Calculated properties

DFT-r2SCAN run on V5S4 [I4/m, no. 87] finished: largest atomic moment = 1.36 μB, magnetisation = 0.00 T, size of the spin polarisation at Fermi level = 0.00 %
DFT-HSE06 run on CaSeO3 (calcium selenite) [P2_1/c, no. 14] finished: theoretical band gap = 5.82 eV
r2SCAN, harmonic run on Y3InN [Pm-3m, no. 221] finished: lowest optical phonon at Γ (negative if imaginary) by r2SCAN = 114 cm⁻¹, highest phonon at Γ without the LO shift by r2SCAN = 404 cm⁻¹, lowest phonon among the waves that double the cell (negative if imaginary) by r2SCAN = 64 cm⁻¹, most imaginary phonon (negative, or 0 if there is none) by r2SCAN = 0 cm⁻¹, top of the phonon spectrum by r2SCAN = 445 cm⁻¹, mean phonon frequency by r2SCAN = 188 cm⁻¹
r2SCAN, from the optical spectrum run on CaRuO3 (calcium ruthenium trioxide) [Pnma, no. 62] finished: plasma energy of the free electrons = 2.51 eV
Boltzmann equation in the hybrid HSE06 run on Na2ZnSiTe4 [I-42m], temperature: 300 finished: mean width of the phonons, as a share of their frequency, at 300 K by the Boltzmann equation in HSE06 = 16.23 %
r2SCAN+rVV10 run on (101) K2CuCl5 surface [I4mm, no. 107] finished: surface energy = 0.21 J/m2
r2SCAN+rVV10 run on BeZnSn2As4 [I-42m, no. 121] finished: lattice thermal conductivity in its best direction at 300 K by the Boltzmann equation in r2SCAN = 21.88 W/(m K), rise in the lattice thermal conductivity in r2SCAN with dispersion forces at 300 K with one isotope of each element = 5.4 %
DFT-HSE06 run on orthorhombic MgSiN2 [Pna21] finished: lattice thermal conductivity along a at 300 K by the Boltzmann equation in HSE06 = 53.47 W/(m K), lattice thermal conductivity along b at 300 K by the Boltzmann equation in HSE06 = 61.01 W/(m K), lattice thermal conductivity along c at 300 K by the Boltzmann equation in HSE06 = 60.48 W/(m K), free path beyond which half of the heat is carried at 300 K by the Boltzmann equation in HSE06 = 216.7 nm, mean lattice thermal conductivity with one isotope of each element at 300 K by the Boltzmann equation in HSE06 = 61.05 W/(m K), share of the heat-carrying phonons' scattering that is by four-phonon collisions at 300 K by the Boltzmann equation in HSE06 = 2.4 % [experimental value: thermal conductivity = 23 W/(m K) (ceramic, 300 K), thermal conductivity = 21.9 W/(m K) (ceramic)]
DFT-PBEsol run on ScW2Al4 [I4/mmm] finished: theoretical band gap = 0.00 eV
DFT-r2SCAN run on (10-1) Li3Zn3ScTi5O16 surface [P2_1, no. 4] finished: surface energy = 1.19 J/m2
a model fitted to full electron-phonon transport (PBEsol, on bands fitted to HSE06's) run on Li2CaSiO4 (lithium calcium silicate) [I-42m, no. 121] finished: best power factor with electrons, as a mean over directions, by a model fitted to full matrix elements = 2.2 μW/(cm K²)
DFT-r2SCAN run on Ba2LaNi3O7 [Pmmm, no. 47] (remark: the magnetic order is undecided) finished: largest atomic moment = 1.44 μB, magnetisation = 0.10 T, size of the spin polarisation at Fermi level = 26 %, lead of parallel spins over the best other order = -11 meV per magnetic atom
G₀W₀@r2SCAN run on ordered NiGe0.25Si0.75 [P2_1/m, no. 11] finished: lifetime of electrons at 2 eV by G0W0 = 8.8 fs, inelastic mean free path of electrons at 2 eV by G0W0 = 6.1 nm, inelastic mean free path of electrons at 5 eV by G0W0 = 1.84 nm, lifetime of holes at 2 eV by G0W0 = 10.9 fs, inelastic mean free path of holes at 2 eV by G0W0 = 1.3 nm
r2SCAN's bands fitted to HSE06's (with spin-orbit coupling) run on Zn2WO4 [C2/c, no. 15] finished: band gap of the bands used, in HSE06 with spin-orbit coupling = 1.83 eV
DFT-HSE06 run on Sr2AmTiO6 [P4/mmm] finished: theoretical band gap = 2.42 eV
anisotropic Eliashberg theory in r2SCAN run on CaZrAs2 [I41/amd], spin-orbit: if heavy finished: superconducting temperature by anisotropic Eliashberg theory in r2SCAN, with any correction for spin-orbit coupling = 0.0 K
HSE06, on the structure from r2SCAN, of the electrons alone, at long wavelengths run on FeZrSbO6 [P312, no. 149] finished: birefringence = 0.082, refractive index = 2.122
DFT-r2SCAN run on TiMoNi6 [Pmm2, no. 25] finished: formation energy = -0.24 eV/atom
Boltzmann equation in r2SCAN+rVV10 run on ordered CdSe0.8S0.2 [Imm2, no. 44] finished: share of the lattice thermal conductivity that is tunnelling between modes at 300 K by the Boltzmann equation in r2SCAN = 3.22 %, ratio of the best direction's lattice thermal conductivity to the worst's at 300 K by the Boltzmann equation in r2SCAN = 1.28, lattice thermal conductivity in its worst direction at 300 K by the Boltzmann equation in r2SCAN = 4.12 W/(m K), mean width of the phonons, as a share of their frequency, at 300 K by the Boltzmann equation in r2SCAN = 2.36 %, mean lattice thermal conductivity in r2SCAN with dispersion forces at 300 K = 4.79 W/(m K)
Boltzmann equation in r2SCAN+rVV10 run on Sn3GeTe4 [R3m] finished: share of the lattice thermal conductivity that is tunnelling between modes at 300 K by the Boltzmann equation in r2SCAN = 7.46 %, ratio of the lattice thermal conductivity in r2SCAN with dispersion forces at 300 K in the best direction to that in the worst = 1.05, lattice thermal conductivity in r2SCAN with dispersion forces at 300 K in the worst direction = 1.96 W/(m K), mean width of the phonons, as a share of their frequency, in r2SCAN with dispersion forces at 300 K = 3.1 %, mean lattice thermal conductivity at 300 K by the Boltzmann equation in r2SCAN = 2.02 W/(m K)
DFT-r2SCAN run on SrSn3O2F10 [C2/m, no. 12] finished: magnetic moment = 0.00 μB/atom
DFT-r2SCAN run on Li2B2S5 [Cmcm, no. 63] finished: lattice thermal conductivity along a at 300 K by the Boltzmann equation in r2SCAN = 2.57 W/(m K), lattice thermal conductivity along b at 300 K by the Boltzmann equation in r2SCAN = 1.75 W/(m K), lattice thermal conductivity along c at 300 K by the Boltzmann equation in r2SCAN = 2.52 W/(m K), free path beyond which half of the heat is carried at 300 K by the Boltzmann equation in r2SCAN = 19.8 nm, mean lattice thermal conductivity with one isotope of each element at 300 K by the Boltzmann equation in r2SCAN = 2.31 W/(m K), share of the heat-carrying phonons' scattering that is by four-phonon collisions at 300 K by the Boltzmann equation in r2SCAN = 13.0 %
a calculation of effective masses (r2SCAN on HSE06's structure, without spin-orbit coupling) run on ordered ZnSe0.25S0.75 [R3m, no. 160] finished: density-of-states mass of the electrons = 0.18 mₑ, density-of-states mass of the holes = 2.12 mₑ, mean hole mass = 0.92 mₑ, electrons' least distance to the next band, among the states near their edge = 1.02 eV, electron mass in the lightest direction = 0.19 mₑ, electron mass in the heaviest direction = 0.19 mₑ
r2SCAN, for the best-conducting or the mean polarisation run on CaTaN2 [R-3m, no. 166] finished: photon energy at which transitions between bands give an ε2 of 1 for the best-conducting or the mean polarisation = 0.61 eV, energy of the lowest plasmon for the best-conducting or the mean polarisation = 1.94 eV
r2SCANh run on ordered Mg0.25Hg0.25Zn0.5S [I-42m, no. 121] (remark: without LO-TO splitting) finished: highest zone-center phonon = 376 cm-1
r2SCANh run on Ba3TeO6 (barium orthotellurate) [R-3, no. 148] finished: volume = 17.0 Å³/atom
DFT-r2SCAN run on AgGaTeSe [I2_12_12_1, no. 24] finished: volume = 27.7 Å³/atom
DFT-r2SCAN run on cubic KClO4 [F-43m] finished: volume = 17.3 Å³/atom [experimental value: volume = 17.37 Å³/atom (diffraction)]
a photodiode's simulation (drift-diffusion, with HSE06's gap and AMSET on r2SCAN's bands) run on high-temperature barium metasilicate finished: bandwidth-efficiency product = 0.00 GHz, quantum efficiency at 193 nm = 0.00 %
r2SCAN+U run on ordered Ga0.5Al1.5O3 [R3, no. 146] finished: electronic permittivity = 3.28, lowest optical vibration at Γ = 221 cm⁻¹, highest vibration at Γ, with the longitudinal shift = 857 cm⁻¹
r2SCAN0 run on AgIrF7 [Pnma, no. 62] finished: theoretical least direct gap = 3.13 eV, density = 5.16 g/cm³, energy above competing phases = -7 meV/atom
DFT-r2SCAN run on (121) CeV2O5 surface [Pbam, no. 55] finished: surface energy = 1.20 J/m2